Calculations on BeLiB<sub>3</sub>N<sub>4</sub> in #6 with r2SCANh yield a cell volume per atom of 10 Å3/atom.
With r2SCAN+rVV10, we obtain for Fe<sub>3</sub>Cd<sub>2</sub>Ag<sub>3</sub>S<sub>8</sub> in #9 a net spin moment of 0.3 μB/atom.
With r²SCAN, we obtain for NiK<sub>4</sub>O<sub>4</sub> in #137 a heat of formation of -1.3 eV/atom.
Measurements on LaZn3P3 (hexagonal ScAl3C3-type, P63/mmc) find a band gap of 0.4 eV (powder, UV-Vis diffuse reflectance). Calculations on LaZn3P3 in R3m with HSE yield a theoretical bandgap energy of 0.6 eV.
With GGA-PBE, we obtain for BaB<sub>2</sub>OF<sub>6</sub> in #5 a heat of formation of -3.1 eV/atom.
Calculations on Fe<sub>2</sub>CuLiTe<sub>4</sub> in #121 with r2SCAN linear response, Monte Carlo yield a T_N (linear response) of 665 K.
Calculations on CrSiP<sub>2</sub>N<sub>6</sub> in #15 with r²SCAN yield a largest atom-resolved magnetic moment of 1.87 μ_B, a magnetic polarization J of 0.00 T and a lowest energy among non-FM spin configurations, referenced to FM of -2 meV per magnetic atom.
In experiments on Cu2S (γ), the smallest direct gap is 1.83 eV (film, 300 K, transmission and reflection). With HSE, we obtain for Cu<sub>2</sub>S in #96 a theoretical lowest direct bandgap of 1.89 eV.
With r2SCAN+rVV10, we obtain for LiOH·2H<sub>2</sub>O in #1 a theoretical bandgap energy of 5.5 eV.
Calculations on RbOH·H2O in Cmc21 with r2SCAN+rVV10 yield a cell volume per atom of 11 Å3/atom.
With r²SCAN, we obtain for Ag<sub>2</sub>K<sub>2</sub>F<sub>9</sub> in #12 a theoretical lowest direct bandgap of 0.57 eV.
Calculations on AlBaRbF<sub>6</sub> in #216 with r2SCAN+rVV10 yield a heat of formation of -3.9 eV/atom.
Calculations on KLuS<sub>2</sub>O<sub>8</sub> in #164 with r²SCAN yield a net spin moment of 0.0 μB/atom.
With r2SCAN+U+rVV10, we obtain for MnBr<sub>2</sub> in #166 a cell volume per atom of 27 Å3/atom.
Calculations on Ti<sub>2</sub>Cs<sub>4</sub>S<sub>7</sub> in #5 with r2SCAN+rVV10 yield a theoretical bandgap energy of 1.6 eV.
With GGA-PBE, we obtain for PbAu2O4 in I41/a a heat of formation of -0.5 eV/atom.